First-principles data

ruthenium aluminide [Pm-3m, cubic], at the lattice parameters of CoAl; DFT (PBEsol); elastic constant C44: 221.1 GPa; Poisson's ratio (Voigt–Reuss–Hill average): 0.307; longitudinal sound velocity vl (polycrystalline): 8.395 km s⁻¹; polycrystalline transverse sound velocity: 4.428 km s⁻¹; Debye temperature (elastic): 657.8 K
TiFe6Si6 [P6/mmm]; PET-OMat-S (machine-learned potential); elastic constant C44: 113.8 GPa; Poisson's ratio (Voigt–Reuss–Hill average): 0.284; longitudinal sound velocity vl (polycrystalline): 7.138 km s⁻¹; polycrystalline transverse sound velocity: 3.920 km s⁻¹; Debye temperature (elastic): 567.6 K
fcc gold; rSCAN; elastic constant C44: 30.51 GPa [lab value: C44 = 42.4 GPa (cubic, 298 K)]
Ba2FeNbO6 [P4/mmm]; MACE-MPA-0 (machine-learned potential) (remark: not the ground state); elastic constant C44: 82.09 GPa; Poisson's ratio (Voigt–Reuss–Hill average): 0.264; longitudinal sound velocity vl (polycrystalline): 6.258 km s⁻¹; polycrystalline transverse sound velocity: 3.546 km s⁻¹; Debye temperature (elastic): 487.3 K
TiVFe₂ [P4/mmm, tetragonal]; MACE-MPA-0 (machine-learned potential); elastic constant C44: 86.93 GPa; Poisson's ratio (Voigt–Reuss–Hill average): 0.282; longitudinal sound velocity vl (polycrystalline): 6.161 km s⁻¹; polycrystalline transverse sound velocity: 3.396 km s⁻¹; Debye temperature (elastic): 487.3 K
Li₆BSi₂ [P-62m, hexagonal]; PET-OMat-S (machine-learned potential); elastic constant C44: 5.83 GPa; Poisson's ratio (Voigt–Reuss–Hill average): 0.287
MgB₂F₈ [P-3m1, trigonal]; SevenNet-0+D3(BJ) (machine-learned potential); elastic constant C44: 23.93 GPa; Poisson's ratio (Voigt–Reuss–Hill average): 0.205
NbRuCo₂ [P4/mmm, tetragonal]; PET-OMat-S (machine-learned potential); elastic constant C44: 150.8 GPa; Poisson's ratio (Voigt–Reuss–Hill average): 0.282; longitudinal sound velocity vl (polycrystalline): 6.162 km s⁻¹; polycrystalline transverse sound velocity: 3.396 km s⁻¹; Debye temperature (elastic): 478.6 K
CrFePt₃Ni₃ [P-4m2, tetragonal]; MACE-MPA-0 (machine-learned potential); elastic constant C44: 115.8 GPa; Poisson's ratio (Voigt–Reuss–Hill average): 0.311; longitudinal sound velocity vl (polycrystalline): 4.973 km s⁻¹; polycrystalline transverse sound velocity: 2.605 km s⁻¹; Debye temperature (elastic): 366.2 K
zinc germanium nitride [R3m, rhombohedral]; PBE+D3(BJ); elastic constant C44: 67.97 GPa
TiTa₅Al₂C₄ [P3m1, trigonal]; PET-MAD-S 1.6 (machine-learned potential); elastic constant C44: 156.2 GPa
Ta [Im-3m]; DFT (PBEsol); elastic constant C44: 84.65 GPa [lab value: C44 = 82.5 GPa (at 25 °C, by ultrasonic pulse superposition, on a single crystal)]
CsAu₃AsCl [P3m1, trigonal]; PET-MAD-S 1.6+D3(BJ) (machine-learned potential) (remark: doubtful: it relaxed to a cell whose proportions differ from the given one's by over 8%); elastic constant C44: 10.63 GPa
TaRuCo₂ [P4/mmm, tetragonal]; SevenNet-0 (machine-learned potential); elastic constant C44: 78.50 GPa; Poisson's ratio (Voigt–Reuss–Hill average): 0.376; longitudinal sound velocity vl (polycrystalline): 4.948 km s⁻¹; polycrystalline transverse sound velocity: 2.205 km s⁻¹; Debye temperature (elastic): 314.6 K
Mg₃Ag₂Te₄ [P-43m, cubic]; PBE+D3(BJ); elastic constant C44: 9.26 GPa; Poisson's ratio (Voigt–Reuss–Hill average): 0.404; longitudinal sound velocity vl (polycrystalline): 3.337 km s⁻¹; polycrystalline transverse sound velocity: 1.337 km s⁻¹; Debye temperature (elastic): 143.8 K
Ga₃P₂As [P3m1, trigonal], at the lattice parameters of In₃P₂As; GFN1-xTB (tight binding); elastic constant C44: 24.57 GPa; Poisson's ratio (Voigt–Reuss–Hill average): 0.146; longitudinal sound velocity vl (polycrystalline): 4.205 km s⁻¹; polycrystalline transverse sound velocity: 2.708 km s⁻¹; Debye temperature (elastic): 294.9 K
Na₅Sr₂Bi₃ [I4/mmm, tetragonal]; PET-OMat-S (machine-learned potential); elastic constant C44: 11.20 GPa; Poisson's ratio (Voigt–Reuss–Hill average): 0.264; longitudinal sound velocity vl (polycrystalline): 2.699 km s⁻¹; polycrystalline transverse sound velocity: 1.529 km s⁻¹; Debye temperature (elastic): 152.8 K
L10 iron palladium; EAM (force field); elastic constant C44: 85.22 GPa
molybdenum phosphide [I4₁md, tetragonal], at the lattice parameters of TaP; PET-OMat-S (machine-learned potential); elastic constant C44: 88.20 GPa; Poisson's ratio (Voigt–Reuss–Hill average): 0.236; longitudinal sound velocity vl (polycrystalline): 6.185 km s⁻¹; polycrystalline transverse sound velocity: 3.635 km s⁻¹; Debye temperature (elastic): 476.7 K [lab value: unstrained MoP (hexagonal WC-type, P-6m2): Debye temperature = 573 K (single crystal, calorimetric, specific heat)]
NaCl-type lanthanum monotelluride; r2SCAN meta-GGA; elastic constant C44: 9.84 GPa; Poisson's ratio (Voigt–Reuss–Hill average): 0.324; longitudinal sound velocity vl (polycrystalline): 3.735 km s⁻¹; polycrystalline transverse sound velocity: 1.907 km s⁻¹; Debye temperature (elastic): 196.0 K [lab value: Debye temperature = 175 K (calorimetric, low-temperature specific heat)]
HfCrN₂ [P-6m2, hexagonal]; PET-OMat-S (machine-learned potential); elastic constant C44: 152.7 GPa; Poisson's ratio (Voigt–Reuss–Hill average): 0.273; longitudinal sound velocity vl (polycrystalline): 6.726 km s⁻¹; polycrystalline transverse sound velocity: 3.757 km s⁻¹; Debye temperature (elastic): 580.6 K
CaF2-type PtGa₂; r2SCAN meta-GGA; elastic constant C44: 49.29 GPa; Poisson's ratio (Voigt–Reuss–Hill average): 0.393; longitudinal sound velocity vl (polycrystalline): 4.091 km s⁻¹; polycrystalline transverse sound velocity: 1.721 km s⁻¹; Debye temperature (elastic): 223.5 K
Mn₃Ru₃AsP₂ [P-6, hexagonal]; PET-OMat-S (machine-learned potential); elastic constant C44: 78.91 GPa; Poisson's ratio (Voigt–Reuss–Hill average): 0.307; longitudinal sound velocity vl (polycrystalline): 5.775 km s⁻¹; polycrystalline transverse sound velocity: 3.045 km s⁻¹; Debye temperature (elastic): 424.5 K
Mn3Fe3Sn2 [P4mm]; PET-OMat-S (machine-learned potential); elastic constant C44: 96.36 GPa
wurtzite boron phosphide [P6₃mc, hexagonal]; PET-OMat-S (machine-learned potential); elastic constant C44: 137.2 GPa; Poisson's ratio (Voigt–Reuss–Hill average): 0.123; Vickers hardness (empirical model): 23.88 GPa; longitudinal sound velocity vl (polycrystalline): 11.17 km s⁻¹; polycrystalline transverse sound velocity: 7.325 km s⁻¹; Debye temperature (elastic): 1050 K [lab value: BP (F-43m): Poisson's ratio = 0.19; BP (sphalerite (L.T.), F-43m): microindentation hardness = 37 GPa; BP (zincblende, F-43m): Debye temperature = 1025 K]
L12 La3In [Pm-3m]; r2SCAN meta-GGA; elastic constant C44: 22.11 GPa; Poisson's ratio (Voigt–Reuss–Hill average): 0.299; longitudinal sound velocity vl (polycrystalline): 3.098 km s⁻¹; polycrystalline transverse sound velocity: 1.658 km s⁻¹; Debye temperature (elastic): 172.4 K
ZrHf4N5 [R-3m]; MACE-MPA-0 (machine-learned potential); elastic constant C44: 147.8 GPa; Poisson's ratio (Voigt–Reuss–Hill average): 0.296; longitudinal sound velocity vl (polycrystalline): 5.989 km s⁻¹; polycrystalline transverse sound velocity: 3.226 km s⁻¹; Debye temperature (elastic): 471.3 K
Cd₄Hg₂SSe₅ [P3m1, trigonal]; PBE+D3 (remark: doubtful); elastic constant C44: 9.37 GPa; Poisson's ratio (Voigt–Reuss–Hill average): 0.396; longitudinal sound velocity vl (polycrystalline): 3.196 km s⁻¹; polycrystalline transverse sound velocity: 1.328 km s⁻¹; Debye temperature (elastic): 146.2 K
ordered NaIn₀.₅Al₀.₅ [F-43m, cubic], at the lattice parameters of Na₂InGa; DFT (PBEsol); elastic constant C44: 24.10 GPa; Poisson's ratio (Voigt–Reuss–Hill average): 0.258; longitudinal sound velocity vl (polycrystalline): 3.973 km s⁻¹; polycrystalline transverse sound velocity: 2.269 km s⁻¹; Debye temperature (elastic): 267.2 K
Sc₄RuZnGa₂ [R-3m, rhombohedral]; PET-OMAD-S (machine-learned potential); elastic constant C44: 34.21 GPa
Mg₃CdZn₂S₆ [P3m1, trigonal]; PET-OMat-S (machine-learned potential); elastic constant C44: 18.69 GPa; Poisson's ratio (Voigt–Reuss–Hill average): 0.331; longitudinal sound velocity vl (polycrystalline): 5.296 km s⁻¹; polycrystalline transverse sound velocity: 2.664 km s⁻¹; Debye temperature (elastic): 314.5 K
Hf₂Zr₂NbN₅ [R3m, rhombohedral]; SevenNet-0 (machine-learned potential); elastic constant C44: 123.1 GPa; Poisson's ratio (Voigt–Reuss–Hill average): 0.354; longitudinal sound velocity vl (polycrystalline): 6.355 km s⁻¹; polycrystalline transverse sound velocity: 3.018 km s⁻¹; Debye temperature (elastic): 443.7 K